DFT results

Within HSE06, SnCl₃F (P6₃/m, #176) is found to have a calculated direct band gap of 4.31 eV.

Within HSE06, LiAlI₄ (I4̄, #82) is found to have a calculated direct band gap of 4.68 eV.

Within HSE06, emplectite (BiCuS₂) is found to have a calculated direct band gap of 1.48 eV. In experiments on it, the band gap is 1.65 eV (approximate value).

Sr₄Bi₂O (I4mm, #107) was studied in HSE06, where its calculated direct band gap equals 1.61 eV.

Cd₂SnSiAs₄ (I4̄, #82) was studied in HSE06, where its calculated direct band gap equals 0.92 eV.

CrF₆ (R3̄, #148) was studied in HSE06, where its calculated direct band gap equals 3.46 eV.

K₂PdSe₂ (Immm, #71) was studied in HSE06, where its calculated direct band gap equals 2.34 eV.

Na2BeTiO4 (Pc) was studied in HSE06, where its calculated direct band gap equals 6.15 eV.

Within HSE06, CuZnTeI (P3m1, #156) is found to have a calculated direct band gap of 2.12 eV, a D_calc of 5.51 g/cc and a ΔE vs. competing phases of 19 meV atom⁻¹.

Y₂GeI₂ (P3̄m1, #164) was studied in HSE06, where its calculated direct band gap equals 0.99 eV.

Within HSE06, Li₂(BF₄)(BH₄) (P4̄, #81) is found to have a calculated direct band gap of 8.55 eV.

Within HSE06+D3, InSeCl (Cm, #8) is found to have a calculated direct band gap of 2.74 eV, a D_calc of 5.00 g/cc and a ΔE vs. competing phases of 16 meV atom⁻¹. Experiment gives InSeCl (CdCl2 type, R-3m) a density of 4.52 g/cm³ (experimental density, not X-ray).

infinite-layer SrCuO₂ was studied in r2SCAN, where its calculated direct band gap equals 0.89 eV. When SrCuO2 (Cmcm) is measured, the optical gap is 1.42 eV (roughly, for light polarised along the Cu–O chains, at 300 K, by optical absorption and photoreflectance, on a single crystal).

Li2HgSnTe4 (I-4) was studied in HSE06, where its calculated direct band gap equals 1.78 eV, its D_calc equals 5.23 g/cc and its ΔE vs. competing phases equals -16 meV atom⁻¹.

Ag₂(NO₃)Cl (Pnma, #62) was studied in HSE06, where its calculated direct band gap equals 3.64 eV.

Within r²SCAN+rVV10, SiO2 (P21/c) is found to have a calculated direct band gap of 6.28 eV. Experimentally, SiO2 (P42/mnm) has an optical gap of 8.75 eV (single crystal, 290 K, optical absorption threshold).

Li₁₃(PNO₃)(PO₄)₃ (Pm, #6) was studied in HSE06, where its calculated direct band gap equals 5.65 eV.

ZnGeTe₂ (P3m1, #156) was studied in HSE06, where its calculated direct band gap equals 1.92 eV.

Ho₂BeO₃(CO₃) (R32, #155) was studied in r2SCAN (remark: 4f levels left out), where its calculated direct band gap equals 5.48 eV.

Within HSE06, elpasolite Cs2NaYBr6 (Fm-3m) is found to have a calculated direct band gap of 5.45 eV.

Hg₂GeSe₄ (I4̄, #82) was studied in HSE06, where its calculated direct band gap equals 1.24 eV. When it is measured, the band gap is 1.17 eV (powder, UV-vis diffuse reflectance).

Nd₃TaO₇ (C222₁, #20) was studied in r2SCAN (remark: 4f levels left out), where its calculated direct band gap equals 4.31 eV.

Within HSE06, ScMgCuP₂ (P3m1, #156) is found to have a calculated direct band gap of 1.45 eV.

BiAuO₃ (Pnma, #62) was studied in r2SCAN, where its calculated direct band gap equals 1.53 eV.

Ra2ZnTeO6 (Fm-3m) was studied in HSE06, where its calculated direct band gap equals 2.24 eV and its calculated SOC-corrected band gap equals 2.23 eV.

Within r2SCAN, LiCa₂NiN₂ (Pmmm, #47) is found to have a calculated direct band gap of 0.24 eV.

MgAl₂HfN₄ (R3̄m, #166) was studied in HSE06, where its calculated direct band gap equals 3.09 eV.

smirnite (Bi₂O₂(TeO₃)) was studied in HSE06, where its calculated direct band gap equals 3.22 eV and its calculated SOC-corrected band gap equals 3.14 eV. Experiment gives Bi2O2(TeO3) (Aem2) a band gap of 3.21 eV.

Within HSE06, Rb2Cu2SnTe4 (Fmm2) is found to have a calculated direct band gap of 1.13 eV, a D_calc of 5.30 g/cc and a ΔE vs. competing phases of 13 meV atom⁻¹.

KTlBi2S4 (P2/m) was studied in HSE06, where its calculated direct band gap equals 1.06 eV.

Within HSE06, Ag₂BeSiTe₄ (I4̄, #82) is found to have a calculated direct band gap of 1.82 eV.

lenaite (AgFeS₂) was studied in HSE06, where its calculated direct band gap equals 2.10 eV.